At the PBE+D3(BJ) level, AuBiPF [P3m1] shows a unit cell dimension a of 4.157 Å, a c-axis length of 6.065 Å, a ρ_calc of 8.342 g/cm^3 and an average nearest-neighbor distance of 2.412 Å.
When SrI2 (Pnma) is measured, a = 12.328, b = 4.92, c = 8.384 Å (diffraction, on the paper's own axes). When unstrained SrI2 (Pbca) is measured, the density is 4549 kg/m³ (298 K). At the DFT-PBE level, SrI2 [Pnma] (+0.75% uniaxial strain along [100]) shows a unit cell dimension a of 12.67 Å, a cell parameter along the b axis of 5.025 Å, a c-axis length of 8.504 Å, a ρ_calc of 4.189 g/cm^3, an average nearest-neighbor distance of 3.354 Å and a minimum distance from Sr to its nearest neighbors of 3.328 Å.
At the DFT-PBEsol level, rhombohedral Co3 Ru1 Si4 [R3] (+1% biaxial strain in the (0001) plane) shows a unit cell dimension a of 6.382 Å, a c-axis length of 7.733 Å, a ρ_calc of 7.127 g/cm^3, an average nearest-neighbor distance of 2.307 Å, a minimum distance from Ru to its nearest neighbors of 2.353 Å and a distance from ruthenium to the furthest atom in its first coordination sphere of 2.799 Å.
In the lab, Bi1 O2 Y2 (I4/mmm) shows a = 3.873, c = 13.236 Å (ThCr2Si2 type, polycrystal, nominal O content x = 1.1, reductive, powder XRD Rietveld). At the DFT-PBEsol level, tetragonal Bi1 O2 Y2 [I4/mmm] shows a unit cell dimension a of 3.837 Å, a c-axis length of 13.35 Å, a ρ_calc of 7.078 g/cm^3, an average nearest-neighbor distance of 2.471 Å, a minimum distance from Y to its nearest neighbors of 2.209 Å and a distance from yttrium to the furthest atom in its first coordination sphere of 2.209 Å.
According to DFT-PBE, Hf3ZrN4 [Cmmm] (-1% biaxial strain in the (001) plane) has a unit cell dimension a of 6.377 Å, a cell parameter along the b axis of 9.008 Å, a c-axis length of 3.239 Å, a ρ_calc of 12.19 g/cm^3, an average nearest-neighbor distance of 2.241 Å and a minimum distance from N to its nearest neighbors of 2.221 Å.
According to DFT-r2SCAN, monoclinic Pt3 Si8 Ta5 [Pm] (+0.75% biaxial strain in the (001) plane) has a unit cell dimension a of 6.649 Å, a cell parameter along the b axis of 3.561 Å, a c-axis length of 10.29 Å, a ρ_calc of 11.72 g/cm^3, an average nearest-neighbor distance of 2.481 Å and a minimum distance from Si to its nearest neighbors of 2.350 Å.
According to DFT-PBE, trigonal Co1 Ni1 Ru1 Si6 [P3m1] (-0.75% uniaxial strain along [0001]) has a unit cell dimension a of 3.849 Å, a c-axis length of 9.620 Å, a ρ_calc of 5.210 g/cm^3, an average nearest-neighbor distance of 2.331 Å, a minimum distance from Ru to its nearest neighbors of 2.401 Å and a distance from ruthenium to the furthest atom in its first coordination sphere of 2.512 Å.
According to DFT-r2SCAN, tetragonal O7 Pb3 Zr2 [I4/mmm] has a unit cell dimension a of 4.156 Å, a c-axis length of 21.05 Å, a ρ_calc of 8.369 g/cm^3 and an average nearest-neighbor distance of 2.197 Å.
According to DFT-PBEsol, rhombohedral Mo1 Nb1 O6 V2 [R3] (remark: doubtful) has a unit cell dimension a of 4.827 Å, a c-axis length of 15.23 Å, a ρ_calc of 6.270 g/cm^3 and an average nearest-neighbor distance of 2.003 Å.
According to DFT-PBEsol, tetragonal Ga1 N6 Sc4 Y1 [P4mm] (+2% uniaxial strain along [001]) has a unit cell dimension a of 3.174 Å, a c-axis length of 13.95 Å, a ρ_calc of 4.992 g/cm^3, an average nearest-neighbor distance of 2.158 Å, a minimum distance from N to its nearest neighbors of 2.022 Å and a distance from nitrogen to the furthest atom in its first coordination sphere of 2.589 Å.
At the DFT-PBEsol level, BeS2 [Cccm] shows a unit cell dimension a of 5.390 Å, a cell parameter along the b axis of 7.484 Å, a c-axis length of 6.135 Å, a ρ_calc of 1.963 g/cm^3, an average nearest-neighbor distance of 2.082 Å and a minimum distance from S to its nearest neighbors of 2.082 Å.
According to DFT-PBE, cubic O6 Pb1 Sn1 Sr2 [Fm-3m] has a unit cell dimension a of 8.374 Å, a ρ_calc of 6.754 g/cm^3 and an average nearest-neighbor distance of 2.240 Å.
At the DFT (LDA) level, trigonal Cd2 Mg1 O6 Zn3 [P3m1] (+1% biaxial strain in the (0001) plane) shows a unit cell dimension a of 3.304 Å, a c-axis length of 16.09 Å, a ρ_calc of 5.908 g/cm^3, an average nearest-neighbor distance of 1.968 Å, a distance from oxygen to the furthest atom in its first coordination sphere of 2.173 Å and a lattice strain Δd/d0 of the (0001) planes of -1.022 %.
At the DFT (LDA) level, hexagonal N3 Nb2 Ta1 [P-6m2] shows a unit cell dimension a of 2.908 Å, a c-axis length of 8.509 Å, a ρ_calc of 10.90 g/cm^3 and an average nearest-neighbor distance of 2.195 Å.
According to PBE+D3(BJ), hexagonal Br2 Mo1 P2 W1 [P-6m2] (at 1 GPa) has a unit cell dimension a of 3.183 Å, a c-axis length of 12.11 Å, a ρ_calc of 7.837 g/cm^3, an average nearest-neighbor distance of 2.534 Å, a minimum distance from Br to its nearest neighbors of 2.625 Å and a distance from bromine to the furthest atom in its first coordination sphere of 2.625 Å.
According to DFT-PBE, W2MoN3 [Amm2] (-1.5% biaxial strain in the (010) plane) has a unit cell dimension a of 2.844 Å, a cell parameter along the b axis of 2.903 Å, a c-axis length of 14.71 Å, a ρ_calc of 13.82 g/cm^3, an average nearest-neighbor distance of 2.168 Å and a minimum distance from N to its nearest neighbors of 2.142 Å.